Pb₂MgSSe₂ (Imm2) | LDA | atomic volume: 24 Å³ per atom
InNbO₄ (Cmcm) | r2SCAN | atomic volume: 15 Å³ per atom [experiment: InNbO4 (P2/c): volume = 11.96 Å³/atom (diffraction)]
cubic antiperovskite Sr₃NSb, under biaxial strain of -1% in the (001) plane | r2SCAN | atomic volume: 28 Å³ per atom
wurtzite MgTe (P63mc), -2% uniaxial strain along [11-20] | LDA | atomic volume: 32 Å³ per atom [experiment: unstrained MgTe (P63mc): volume = 32.42 Å³/atom (diffraction)]
CoTe₅ (P2/m), P = 1 GPa | LDA | atomic volume: 27 Å³ per atom
NaCuC2 (P4/mmm) | r2SCAN | atomic volume: 17 Å³ per atom
CaTa₂O₆ (C2/m) | vdW-DF2 | atomic volume: 15 Å³ per atom [experiment: CaTa2O6 (Pnma): volume = 12.41 Å³/atom (diffraction)]
AlB3Sb3As (Pm) | SevenNet-l3i5 (machine-learned potential) | atomic volume: 19 Å³ per atom
W₂IrCu (Fmmm) | optB88-vdW | atomic volume: 15 Å³ per atom
Mn₃Rh (Pm-3m), under biaxial strain of +2.25% in the (001) plane | optB88-vdW | atomic volume: 12 Å³ per atom
Pb₂SnSTe₂ (Imm2) | HSE06 | atomic volume: 31 Å³ per atom
CdMg4S4Se (I-4m2), -3% biaxial strain in the (110) plane | optB86b-vdW | atomic volume: 23 Å³ per atom
ordered In₀.₄Ga₀.₄Al₀.₂Sb (R3m) | PBEsol | atomic volume: 31 Å³ per atom
RuPdSi (P4/nmm) | PET-OMat-S (machine-learned potential) (remark: doubtful: it relaxed to a cell whose proportions differ from the given one's by over 8%) | atomic volume: 15 Å³ per atom
hexagonal close-packed Ni | vdW-DF-C09 | atomic volume: 11 Å³ per atom [experiment: Ni (Fm-3m): volume = 10.94 Å³/atom (diffraction)]
A15 Cr₃Pt | optB86b-vdW | atomic volume: 12 Å³ per atom [experiment: volume = 13.03 Å³/atom (diffraction)]